formula  symmetry  system  theory  remark  result  experimental value
TaTiAl₆  P6̄m2  neutral antisite tantalum on the aluminum sublattice (site 1 of 2), 24-atom supercell  PBEsol  -  density of states within about 0.4 eV of the Fermi level 0.569 states/eV per atom  -
Al₂Si₂O₇  C2/c  (001) slab, slab thickness = 13.2 Å  PBE0@PBE  -  theoretical band gap 7.19 eV  -
Ti5VN6  C2/m  (100) surface, 18.8 Å film  LDA  -  work function 3.40 eV  -
Pb6SeTe5  P-1  P substituting for Te (site 2 of 3), 1 in 10  PBE  -  lattice constant a 4.538 Å; lattice constant b 7.840 Å; lattice constant c 12.11 Å; mean distance from the doped site to its 6 nearest neighbours 2.985 Å; change in volume per atom -2.995 %  -
Al2InGa9N12  Cm  neutral N vacancy (site 1 of 8), 24-atom cell, from the pure elements  PET-MAD-S 1.6 (machine-learned potential)  -  formation energy 2.74 eV  -
molybdenum(IV) telluride (MoTe₂)  -  atomically thin sheet  r2SCAN  -  electron affinity 3.93 eV  -
cubic K3Bi  Fm-3m  -  LDA  -  volume 36.3 Å³ per atom  K3Bi (P63/mmc): volume 45.17 Å³/atom (diffraction)
YTi₂S₄I  P4/mmm  -  PBEsol  -  elastic constant C33 85.69 GPa; elastic constant C44 14.91 GPa  -
Li4TaNb3O12  R3  -  MACE-MPA-0+D3(BJ) (machine-learned potential)  -  volume 10.7 Å³ per atom  -
scheelite lutetium vanadate  -  (001) slab, slab thickness = 11.0 Å  vdW-DF2  -  ionization energy 7.64 eV  -
hafnium zirconate (HfZrO₄)  P2₁/m  (010) slab, slab thickness = 5.4 Å  PBE  -  mean distance to the nearest neighbour 2.066 Å; distance between the film's outermost nuclei 4.820 Å; shortest distance between two atoms 1.993 Å  -
PdNiSi₂  P2₁/m  neutral vacancy on the nickel sublattice, 32-atom cell, chemical potentials of the pure elements  PET-OMat-S (machine-learned potential)  -  formation energy 1.72 eV  -
NiO  Fm-3m  (001) surface, 8.2 Å film  PBE  doubtful  work function 4.43 eV  NiO (NaCl type, Fm-3m): work function 5.55 eV
calcium magnesium silicide (CaMgSi)  Pnma  neutral antisite magnesium on the silicon sublattice, 24-atom supercell  PBEsol  -  mean outward shift of the defect site's first shell of neighbours 0.102 Å; largest shift of a host atom 0.122 Å  -
zinc telluride (ZnTe)  -  (110) slab, slab thickness = 6.6 Å  HSE06  -  theoretical band gap 2.44 eV  bulk ZnTe (F-43m): band gap 2.26 eV
Si₂SnGe  P4̄m2  -  HSE06@PBE  -  theoretical widest gap near the Fermi level 0.587 eV; theoretical gap between filled and empty levels 0.587 eV  -
hafnium indium carbide MAX phase  -  carbon-site phosphorus, sublattice concentration 1/8  SevenNet-l3i5 (machine-learned potential)  -  substitution energy -0.05 eV  -
Cd₂TeS  Cm  -  PBEsol  doubtful  mean electronic relative permittivity 7.848; long-wavelength refractive index (mean over directions) 2.801  -
CoAgAl₂  P4/mmm  aluminum-site tin, sublattice concentration 1/16  PBEsol  -  density of states within about 0.4 eV of the Fermi level 0.377 states/eV per atom; spin polarisation near the Fermi level -4.29 %; net spin moment of the cell 4.355 μB; largest spin moment on one atom 0.574 μB  -
titanium(IV) oxide (TiO₂)  P3₁21  -  r2SCAN  -  theoretical widest gap near the Fermi level 3.901 eV; theoretical gap between filled and empty levels 3.901 eV  TiO2 (anatase, I41/amd): band gap 3.2 eV
sodalite-type magnesium monoxide  -  neutral hydrogen interstitial, 24-atom supercell  PBE  doubtful  net spin moment of the cell 0.156 μB; largest spin moment on one atom 0.004 μB  -
WHfS₂Te₂  P6̄m2  neutral vacancy on the sulfur sublattice, 24-atom cell, chemical potentials of the pure elements  PET-MAD-S 1.6 (machine-learned potential)  doubtful: it includes the strain energy of another functional's geometry  formation energy 3.10 eV  -
dipotassium triselenide (K₂Se₃)  Cc  selenium-site arsenic (5-fold site), sublattice concentration 1/18  PBE0@PBE  -  theoretical widest gap near the Fermi level 1.516 eV; theoretical gap between filled and empty levels 1.516 eV; net spin moment of the cell 1 μB; largest spin moment on one atom 0.189 μB  -
Mg₂SSe  P3m1  (112̄0) slab, slab thickness = 4.1 Å  PBE  -  ionization energy 6.14 eV  -